Compound & Symmetry & expt. & Functional & Remark & Average volume per atom [Å³ per atom] \\
\hline
Ti2V2Ir & I4/mmm & - & r2SCAN & - & 14.5 \\
CaIn2SnBi2 & Pmc2_1 & - & PET-MAD-S 1.6 (machine-learned potential) & doubtful: it relaxed to a cell whose proportions differ from the given one's by over 8% & 30.5 \\
LaYMg6 & P4/mmm & - & r2SCAN+D3(BJ) & - & 24.8 \\
LiRaAgAs2 & I-4m2 & - & r2SCAN+SOC & - & 23.7 \\
PtSn4 & P4/nbm & PtSn4 (Ccce): volume 23.39 Å³/atom (diffraction) & r2SCAN & - & 24.0 \\
NaCl-type CdS & - & CdS (F-43m): volume 24.81 Å³/atom (diffraction) & r2SCAN+rVV10 & - & 20.1 \\
RaCd2As2 & P-3m1 & - & PET-MAD-S 1.6 (machine-learned potential) & - & 29.1 \\
Sc2TiZnN & P4/mmm & - & BEEF-vdW & - & 16.0 \\